Computed values

FePdNi (No. 107) was studied in AM05, where its density of states within about 0.2 eV of the Fermi energy equals 0.830 states/eV per atom, its average electron speed at the Fermi level equals 3.705 10⁵ m/s, its spin polarisation of the electronic states near the Fermi level equals -58.51 % and its largest single-site spin moment (m_max) equals 2.828 μB.
infinite-layer LaNiO2 (+2.4% uniaxial strain parallel to [001]) was studied in HISS, where its theoretical bandgap equals 0.00 eV.
Within TM, Al5P4As (No. 166) is found to have a formation energy of -0.31 eV atom⁻¹.
Within BEEF-vdW, Ti2CrIr2NiAl2 (No. 115) is found to have a density of states within about 0.2 eV of the Fermi energy of 0.550 states/eV per atom, a spin polarisation of the electronic states near the Fermi level of -30.95 % and a largest single-site spin moment (m_max) of 1.586 μB.
Within PET-OMAD-S (machine-learned potential), AuCuSnTe3 (P21/m) is found to have a formation energy of -0.08 eV atom⁻¹.
Within WC, Bi2LaInO6 (No. 146) is found to have a theoretical bandgap of 2.96 eV.
Within HSEsol, Pt4NiCd (No. 123) (remark: doubtful) is found to have a net magnetic moment μ of 0.30 μB/atom.
Within r2SCAN meta-GGA, Zr2Ti2CrN5 (No. 8) (↑↑↓) is found to have a largest single-site spin moment (m_max) of 2.316 μB and an energy relative to the ferromagnetically initialized state of 79.53 meV per Cr atom.
In experiments on unstrained AgGaTe2 (I-42d), the volume is 29.51 Å³/atom (diffraction). AgGaTe2 (I-42d) (-1% uniaxial strain along [110]) was studied in DFT (PBEsol), where its volume per atom equals 29.7 Å³ per atom.
ScSiS3 (No. 162) was studied in r2SCAN+D3(BJ)+SOC, where its formation energy equals -1.48 eV atom⁻¹.
Cd4HgS4Te (No. 8) (under biaxial strain of +1.6% in the (001) plane) was studied in r2SCAN0, where its theoretical min. direct gap equals 1.916 eV.
Cs4CrSe4 (No. 121) was studied in DFT (PBEsol) (remark: doubtful), where its electron band mass equals 2.00 m_e.
Within r2SCAN meta-GGA, CoAuCuSn3 (No. 164) is found to have a density of states within about 0.4 eV of the Fermi energy of 0.485 states/eV per atom.
Within TASK, Na2MgSiS4 (No. 121) (at the lattice parameters of Na2MgGeS4) is found to have an electron band mass of 0.68 m_e.
Within PBEsol+DMFT, TiZrVTe6 (No. 8) (under biaxial strain of -0.8% in the (001) plane) is found to have a highest long-lived on-site d-electron moment in the paramagnetic (PM) phase of 1.779 μB, a largest instantaneous d-electron local moment of 2.416 μB and a QP mass enhancement of 2.483.
wolframite-type NiMoO4 was studied in PBEsol+DMFT, where its highest long-lived on-site d-electron moment in the paramagnetic (PM) phase equals 1.838 μB and its largest instantaneous d-electron local moment equals 1.888 μB.
Pt2PdMn3 (No. 156) was studied in rMS-RPBEl (remark: not the ground state; doubtful: it includes the strain energy of another functional's geometry), where its formation energy equals -0.14 eV atom⁻¹.
CaTiH6 (No. 166) was studied in HSE06 hybrid DFT, where its formation energy equals -0.09 eV atom⁻¹.
Cs2GeCl2At2 (No. 139) was studied in r2SCAN meta-GGA, where its orientationally averaged effective hole mass (harmonic average) equals 0.541 m_e, its G_H equals 6.42 GPa, its Hill Young's modulus E_H equals 16.92 GPa, its C11 equals 33.50 GPa and its C12 equals 14.60 GPa.
graphite (C) (P63/mmc) (+1.5% shear strain between [11-20] and [0001]) was studied in r2SCAN+rVV10, where its strain energy equals 0.032 meV per atom and its tangential stress equals 0.078 GPa.
Within PET-MAD-S 1.6 (machine-learned potential), C2GeSi (R3m) is found to have a formation energy of 0.40 eV atom⁻¹.
Within BEEF-vdW, Sc4GeSe3 (No. 13) is found to have a density of states within about 0.4 eV of the Fermi energy of 0.462 states/eV per atom.
Within r2SCAN meta-GGA, In5P2As2Sb (C2) is found to have a volume per atom of 28.5 Å³ per atom.
Y6CoBiSb (No. 174) was studied in DFT (PBEsol), where its volume per atom equals 26.2 Å³ per atom.